Computed values

orthorhombic CuF2 (Pbcn, No. 60) was studied in r2SCAN+D4, where its volume per atom equals 11 Å3/atom. Experimentally, CuF2 (P21/c) has a volume of 11.57 Å³/atom (diffraction).
monoclinic RbAs (P21/c, No. 14) was studied in r2SCAN+rVV10, where its calculated bandgap energy equals 0.9 eV.
Within r2SCAN+U, Cr3TiV2O12 (P1) is found to have a volume per atom of 10 Å3/atom.
Within r²SCAN, rhombohedral K2Ni3S2 (R-3m, No. 166) is found to have a maximum atomic magnetic moment μ_max of 0.65 Bohr magnetons, a magnetic polarization J of 0.14 T, a magnitude of the spin polarisation of the Fermi-level density of states of 100 % and a magnetic energy difference ΔE = E_other − EFM (lowest-energy other order) of 1 meV per magnetic atom.